DFT results

[HISS+SOC] HfSb2 in P4/nmm, +4.5% shear strain between [110] and [001]: density of states within about 0.2 eV of the Fermi level = 0.271 states/eV per atom, energy relative to the unstrained cell = 4.233 meV/atom, shear stress = 1.381 GPa
[HSEsol] Al3Ru5 in P-6m2, No. 187: density of states within about 0.2 eV of the Fermi level = 0.461 states/eV per atom
[PET-OMat-S (machine-learned potential)] Co6GaIn2Sc3 in C2/m, No. 12: shear modulus (Hill average) = 60.46 GPa, Young's modulus (Hill average) = 157.5 GPa, Poisson's ratio (Hill average) = 0.302, longitudinal speed of sound in a polycrystal = 5.321 km/s, transverse speed of sound in a polycrystal = 2.833 km/s, elastic Debye temperature = 386.7 K
[Stillinger-Weber (force field)] CdZn4S5 in R3m: lowest optical phonon at the zone centre (negative if imaginary) = 46.77 cm⁻¹
[PBEsol] AgBi2PO6 in P2/m: energy of formation = -0.64 eV/atom
[HSE06] FeMnZn4 in P4/mmm, No. 123, +1.6% [100] uniaxial strain: volume = 14.6 Å³/atom
[r2SCAN] Cu3La2Zn in Pmm2, No. 25: density of states within about 0.2 eV of the Fermi level = 0.639 states/eV per atom, Drude plasma energy (mean over directions) = 4.586 eV, resistivity times mean free path, ρλ (mean over directions) = 13.86 10⁻¹⁶ Ω m²
[rigid-ion Morse (force field)] anatase-type O2Zr: energy relative to the Pnma structure = -148.6 meV/atom
[r2SCAN+D3(BJ)] S2SnTe2Zr in P3m1, No. 156, +0.75% [11-20] uniaxial strain: lowest optical phonon at the zone centre (negative if imaginary) = 21.59 cm⁻¹
[HSE06] Sr2Ge in Fm-3m: calculated smallest direct gap = 0.767 eV
[r2SCAN] AlGa2PdSr2 in P-6m2, No. 187: energy of formation = -0.57 eV/atom
[TM] GaHf3Rh6Zn2 in Immm, No. 71, at p = 5 GPa: volume = 14.7 Å³/atom
[r2SCAN] K2O4PTl in Imm2, No. 44: volume = 17.2 Å³/atom
[SevenNet-l3i5 (machine-learned potential)] ordered ScP0.8As0.2 in Immm, No. 71: shear modulus (Hill average) = 34.39 GPa, Young's modulus (Hill average) = 91.76 GPa, highest zone-centre vibration of the computed cell = 287.5 cm⁻¹, Poisson's ratio (Hill average) = 0.334, longitudinal speed of sound in a polycrystal = 6.136 km/s, transverse speed of sound in a polycrystal = 3.063 km/s
[HSE12s] Au2BaGa2 in I4/mmm, No. 139: calculated band gap = 0.00 eV
[rVV10] ILi in P-3m1, No. 164, uniaxial strain ∥ [1-100]: +1%, transverse dimensions constant: energy relative to the unstrained cell = 0.213 meV/atom, uniaxial stress, positive in tension = 0.211 GPa
[r2SCAN] Hf4PtPd in P4/mmm: resistivity times mean free path, ρλ (along c) = 14.64 10⁻¹⁶ Ω m²
[r2SCAN] ordered Al0.25In0.75P0.75Sb0.25 in Pm, No. 6: shortest distance from In to its first shell of neighbours = 2.555 Å, longest distance from In to its first shell of neighbours = 2.791 Å
[PBEsol] AlLiTe2 in P-3m1, No. 164: volume = 23.5 Å³/atom
[HISS+SOC] rock-salt ZrO in Fm-3m: volume = 11.7 Å³/atom; vs expt.: volume = 12.33 Å³/atom (diffraction)
[r2SCAN] HfMg5 in Cmmm, No. 65: volume = 21.9 Å³/atom
[r2SCAN] Bi2PdPt2 in R-3m, No. 166, (0001) in-plane biaxial strain of -2%: lowest optical phonon at the zone centre (negative if imaginary) = 79.89 cm⁻¹
[PBEsol] O3SrZr in P63/mmc, No. 194: highest zone-centre vibration of the computed cell = 871.3 cm⁻¹
[r2SCAN] AuBO2 in I-42d, No. 122: energy of formation = -1.16 eV/atom